| Compound | Symmetry | Case | Method | Result | experimental value |
|---|---|---|---|---|---|
| La4Co2Cu5Si8 | P-42m | - | DFT (r2SCAN) | enthalpy of formation -0.57 eV/atom | - |
| LiMnVO4 (lithium manganese vanadium oxide) | No. 24 | - | r2SCAN+U | minimum of the donor d character at the valence band edge and the acceptor d character at the conduction band edge 48 % | - |
| zircon-type PrCrO4 | - | - | r2SCAN linear response, mean field | mean-field Néel temperature T_N from linear-response theory 41 K | - |
| RuN2 | Pnnm | - | DFT (PBE) | enthalpy of formation 0.38 eV/atom | - |
| TaNI2 | No. 44 | - | r2SCAN+rVV10 | enthalpy of formation -0.42 eV/atom | - |
| ReB2-type MnB2 | - | no spin | DFT (PBE) | enthalpy of formation -0.36 eV/atom | MnB2 (P6/mmm): formation enthalpy = -94.2 kJ/mol (298 K) |
| YCu3Ni4O12 (yttrium copper nickel oxide) | No. 204 | - | DFT (r2SCAN) | volume 9.2 A^3/atom | - |
| Ca2Ti5O12 (calcium titanium oxide) | No. 2 | - | DFT (r2SCAN) | mass per unit volume 4.05 g/cm^3; cohesive energy (E_coh) 6.56 eV/atom | - |
| CeRh3B | Pm-3m | - | DFT (r2SCAN) | volume 14.9 A^3/atom | volume = 14.56 Å³/atom (diffraction) |
| Ag5SbTe4 | Cmc21 | - | r2SCAN+rVV10 | volume 26.8 A^3/atom | - |
| CsSe3Cl | P2 | - | DFT (r2SCAN) | net magnetic moment μ 0.00 μB/atom | - |
| V3CrSiB4 | Pmmn | no spin | DFT (PBE) | mass per unit volume 5.51 g/cm^3; cohesive energy (E_coh) 6.21 eV/atom; N(EF) 0.32 per eV per atom | - |
| rutile-type ZnF2 | - | - | DFT (r2SCAN) | mass per unit volume 4.96 g/cm^3; cohesive energy (E_coh) 3.67 eV/atom | density = 4.84 g/cm³ (tetragonal), cohesive energy = 3.63 eV per atom (heats of formation) |
| Rb4BeP2 | R-3m | - | hybrid DFT (HSE06) | calculated Eg (direct) 1.84 eV | - |
| LuScNi2P2 | Pmn21 | - | DFT (r2SCAN) | calculated band gap 0.00 eV | - |
| Cd2GeSe4 | No. 121 | - | r2SCAN+rVV10 | mass per unit volume 5.21 g/cm^3; energy above the lowest-energy combination of other phases 10 meV/atom; cohesive energy (E_coh) 3.05 eV/atom | - |